First-principles data

[LDA] AlH3 (space group R-3c), at 1.5 GPa: bulk modulus K = 49 GPa [experiment: AlH3 (R-3c) at ambient pressure: bulk modulus = 47.9 GPa (298 K, DAC XRD compression)]
[PBEsol] wurtzite ZnO (space group P63mc), +1% biaxial strain in the (0001) plane: bulk modulus K = 141 GPa [experiment: unstrained ZnO (P63mc): bulk modulus = 144.7 GPa (optical interferometry)]
[LDA] half-Heusler PtHfGe (space group F-43m): bulk modulus K = 174 GPa
[PBEsol] hcp Cd (space group P63/mmc): bulk modulus K = 60 GPa [experiment: bulk modulus = 44.8 GPa (isothermal, piston-cylinder compression)]
[PET-OMAD-S (machine-learned potential)] KO (space group P63/mmc): bulk modulus K = 34 GPa
[PET-OMAD-S (machine-learned potential)] Ba2TeSe (space group P4/mmm): bulk modulus K = 34 GPa
[PBEsol] tetragonal TiPbO3: bulk modulus K = 73 GPa [experiment: bulk modulus = 85.7 GPa (tetragonal perovskite, X-ray diffraction)]
[PBEsol] hexagonal-diamond Ge (space group P63/mmc), at 1.5 GPa: bulk modulus K = 74 GPa [experiment: Ge (Fd-3m) at ambient pressure: bulk modulus = 77 GPa (experimental reference value)]
[PBEsol] zinc-blende AlAs (space group F-43m), +1% uniaxial strain along [001]: bulk modulus K = 71 GPa [experiment: unstrained AlAs (F-43m): bulk modulus = 74 GPa (X-ray diffraction in a diamond anvil cell)]
[PBEsol] TaMoN (space group P4/nmm): bulk modulus K = 329 GPa
[PET-MAD-S 1.6 (machine-learned potential)] Zr3CN2 (space group P-3m1): bulk modulus K = 215 GPa
[PET-OMat-S (machine-learned potential)] HfVWC2 (space group R3m): bulk modulus K = 231 GPa
[PET-OMAD-S (machine-learned potential)] LiTlSe2 (space group I-42d): bulk modulus K = 30 GPa
[PBEsol] Rh: bulk modulus K = 297 GPa [experiment: bulk modulus = 270.4 GPa (measurement temperature between 1 and 300 K)]
[PET-MAD-S 1.6+D3(BJ) (machine-learned potential)] AlGaInN3 (space group P3m1): bulk modulus K = 180 GPa
[MACE-MPA-0 (machine-learned potential)] Ta2CSi (space group Pmm2): bulk modulus K = 184 GPa
[PET-OMAD-S (machine-learned potential)] Ta4As3P (space group C2): bulk modulus K = 186 GPa
[PBEsol] SnNaP (space group P63mc): bulk modulus K = 33 GPa
[PBEsol] TaNbN (space group P4/nmm): bulk modulus K = 272 GPa
[PBEsol] CsCl-type LaCd (space group Pm-3m), at 2 GPa: bulk modulus K = 59 GPa
[RPBE] Hf (space group Fm-3m): bulk modulus K = 109 GPa [experiment: Hf (phase not stated): bulk modulus = 109 GPa (298 K, isothermal)]
[PET-OMAD-S (machine-learned potential)] Nb3Ir (space group Pm-3n): bulk modulus K = 206 GPa
[PBEsol] Mg2AgRh (space group Fm-3m): bulk modulus K = 99 GPa
[PET-OMAD-S (machine-learned potential)] Co3RuAl4 (space group Im-3m): bulk modulus K = 186 GPa
[PBEsol] In4SbP3 (space group P-43m): bulk modulus K = 58 GPa
[MACE-MPA-0 (machine-learned potential)] CuMgO2 (space group P-4m2): bulk modulus K = 120 GPa
[MACE-MPA-0 (machine-learned potential)] NbSiC2 (space group P3m1): bulk modulus K = 136 GPa
[r2SCAN] Sn2Cu3Pd3 (space group P-6m2): bulk modulus K = 142 GPa
[PET-OMat-S (machine-learned potential)] TaRu2Ti (space group P4/mmm): bulk modulus K = 226 GPa
[PBE] hcp Mg (space group P63/mmc): bulk modulus K = 36 GPa [experiment: bulk modulus = 35.6 GPa (hcp, 298 K, annealed)]
[PBEsol] Sc2LuMg3 (space group P-3m1): bulk modulus K = 50 GPa
[PBEsol] AlB3N4 (space group P-43m): bulk modulus K = 316 GPa